DFT results

- CdZnO2 in P3m1, -1.5% biaxial strain in the (0001) plane: SevenNet-l3i5 (machine-learned potential) V/N 14 Å^3/atom
- HfTe2 in P-3m1, at 2 GPa: DFT-LDA V/N 26 Å^3/atom
- CoFe in R-3m: SevenNet-0 (machine-learned potential) V/N 11 Å^3/atom; vs measured: CoFe (Pm-3m): volume = 11.66 Å³/atom (diffraction)
- Zr3CN2 in C2/m: r2SCAN meta-GGA V/N 12 Å^3/atom
- TiRu in P4/nmm: DFT (PBEsol) V/N 15 Å^3/atom; vs measured: TiRu (Pm-3m): volume = 14.47 Å³/atom (diffraction)
- Ba2SrPbO in P4/mmm, +2.4% biaxial strain in the (001) plane: DFT (PBE) V/N 33 Å^3/atom
- TiSnSe4 in P3m1, +1% biaxial strain in the (0001) plane: DFT-LDA V/N 23 Å^3/atom
- HgZnSnS4 in I-4, -4.5% uniaxial strain along [110]: PET-OMat-S (machine-learned potential) V/N 25 Å^3/atom
- MgZn5Sb4 in P-42m, at 3 GPa: DFT-LDA V/N 23 Å^3/atom
- Ti2V3MoN6 in P3m1, at 5 GPa: DFT (PBE) V/N 9 Å^3/atom
- Si3Ge5 in Cm, +1.5% biaxial strain in the (001) plane: DFT-LDA V/N 21 Å^3/atom
- Co2Si in Fm-3m, spins alternating (111) planes: DFT (PBE) V/N 12 Å^3/atom; vs measured: Co2Si (Pnma): volume = 10.89 Å³/atom (diffraction)
- MnP-type NiSi, -1% biaxial strain in the (001) plane: DFT (PBEsol) V/N 12 Å^3/atom; vs measured: unstrained NiSi (Pnma): volume = 12.10 Å³/atom (diffraction)
- InGaSeTe in P42/mcm: PET-MAD-S 1.6 (machine-learned potential) V/N 29 Å^3/atom
- VPt3 in Pm-3m, -1% biaxial strain in the (111) plane: DFT (PBE) V/N 15 Å^3/atom; vs measured: unstrained VPt3 (Pm-3m): volume = 14.59 Å³/atom (diffraction)
- Bi2ScAlO6 in P4/mmm: DFT (PBEsol) V/N 12 Å^3/atom
- ZrTiO4 in P2/c: DFT (PBE) V/N 13 Å^3/atom
- CuFe3O2F6 in P21/c: PBE+U V/N 12 Å^3/atom
- GaScAl2O6 in I-42m: RPBE V/N 10 Å^3/atom
- TaCr3Si4 in R3, +1% uniaxial strain along [0001]: DFT (PBEsol) V/N 13 Å^3/atom
- NiMo in P4/mmm: SevenNet-l3i5 (machine-learned potential) V/N 13 Å^3/atom
- Ti2InC MAX phase, -0.75% biaxial strain in the (11-20) plane: PET-OMAD-S (machine-learned potential) V/N 14 Å^3/atom
- TiW in Pm-3m, +1.2% uniaxial strain along [111]: DFT (PBEsol) V/N 16 Å^3/atom
- CsCdF2I in Pmmm, -0.5% biaxial strain in the (001) plane: DFT (PBE) V/N 28 Å^3/atom